Calculated properties

Crystal & Space group & Case & Method & Remark & Result & experiment \\
\hline
Y6AlGaSe4 & C2/m & - & DFT (PBEsol) & without LO-TO splitting & maximum zone-center phonon frequency (no LO-TO splitting) 297 cm-1 & - \\
CoMo & Pm-3m & - & HSE12s & not the ground state & calculated bandgap 0.00 eV & - \\
AgInTe2O8 & C2/m & - & r2SCAN50 & - & calculated bandgap 5.42 eV & - \\
zeta′-Au5Sn & - & +1.5% uniaxial deformation along [0001] & DFT (PBEsol) & - & volume 18.0 Å^3/atom & unstrained Au5Sn (R32): volume = 17.88 Å³/atom (diffraction) \\
In4As3Sb & R3m & biaxial ε_∥ = -0.5%, (0001) plane & GFN1-xTB (tight binding) & without LO-TO splitting & maximum zone-center phonon frequency (no LO-TO splitting) 229 cm-1 & - \\
Mg2ZrIn & P4/mmm & - & TM & - & enthalpy of formation -0.05 eV/atom & - \\
Sr6SnPbNF & F-43m & - & SevenNet-0 (machine-learned potential) & - & Voigt–Reuss–Hill shear modulus 14.94 GPa; Young's modulus (Voigt–Reuss–Hill average) 38.60 GPa; C11 46.50 GPa; C12 23.21 GPa; C44 17.65 GPa; Hill-averaged Poisson ratio 0.292 & - \\
Ti3O & R-3c & - & SevenNet-0 (machine-learned potential) & without LO-TO splitting & maximum zone-center phonon frequency (no LO-TO splitting) 248 cm-1 & - \\
TaHfWMo & F-43m & constrained to the TaNbWMo lattice & r2SCAN meta-GGA & - & total EPC strength λ 0.674; 300 K electron mean free path 5.353 nm & - \\
chalcopyrite ZnSnAs2 & - & at 2 GPa & r2SCAN meta-GGA & without LO-TO splitting & maximum zone-center phonon frequency (no LO-TO splitting) 249 cm-1 & - \\
Sc2InAl2N5 & C2/m & biaxial ε_∥ = +1%, (001) plane & HISS & - & calculated bandgap 3.59 eV & - \\
Ca3MgO4 & Cmmm & -1.6% uniaxial deformation along [001] & MACE-MPA-0+D3(BJ) (machine-learned potential) & - & volume 12.6 Å^3/atom & - \\
Cd4Pb2SSe5 & P3m1 & constrained to the Cd4Hg2SSe5 lattice & rev-vdW-DF2 & - & calculated bandgap 0.52 eV & - \\
Sc3Sb2S & P-3m1 & - & r2SCAN meta-GGA & - & intrinsic resistivity at 300 K 41.4 μΩ-cm & - \\
Mg2CdO3 & P-3m1 & -1.6% biaxial strain in the (10-10) plane & HSE06 hybrid DFT & - & calculated smallest direct gap 3.774 eV & - \\
Ti6AuAs2 & P-62m & - & DFT (PBEsol) & - & enthalpy of formation -0.68 eV/atom & - \\